{"compound": "Au", "space_group": "Fm-3m", "system": "at 4 GPa", "measured": "Au (Fm-3m) at ambient pressure: volume 16.88 Å³/atom (293 K, diffraction)", "method": "SevenNet-l3i5 (machine-learned potential)", "volume [Å^3/atom]": 18}
{"compound": "CaCuSe2", "space_group": "P4/mmm", "method": "LDA", "volume [Å^3/atom]": 22}
{"compound": "LiCoSe2", "space_group": "No. 166", "method": "PBEsol", "volume [Å^3/atom]": 16}
{"compound": "fcc calcium", "measured": "volume 43.34 Å³/atom (diffraction)", "method": "PBEsol", "volume [Å^3/atom]": 41}
{"compound": "zinc-blende gallium antimonide", "space_group": "No. 216", "method": "PBEsol", "volume [Å^3/atom]": 29}
{"compound": "AlBAs2", "space_group": "No. 160", "system": "+0.8% (0001) biaxial strain", "method": "PBEsol", "volume [Å^3/atom]": 18}
{"compound": "cubic gallium phosphide", "system": "+1.6% (001) biaxial strain", "measured": "unstrained GaP (F-43m): volume 20.24 Å³/atom (diffraction)", "method": "PBEsol", "volume [Å^3/atom]": 20}
{"compound": "half-Heusler ZrCoSb", "method": "PBEsol", "volume [Å^3/atom]": 18}